WC predicts that Mg5Ni3O8 (R-3m) (spins parallel) has a magnetic moment of 0.38 Bohr magnetons per atom.
Measurements on ZnPo (F-43m) find a volume of 31.39 Å³/atom (diffraction). r2SCAN meta-GGA gives wurtzite ZnPo a V/N of 31.7 Å³ per atom.
r²SCAN-L gives ZrScRu (Pmmm) a formation enthalpy of -0.44 eV/atom.
In experiments on unstrained NaCuSe (P4/nmm), the volume is 19.11 Å³/atom (diffraction). r2SCAN meta-GGA predicts that NaCuSe (Cmme) ((001)-plane biaxial strain: +2%) (remark: doubtful: it relaxed to a cell whose proportions differ from the given one's by over 8%) has a V/N of 24.7 Å³ per atom.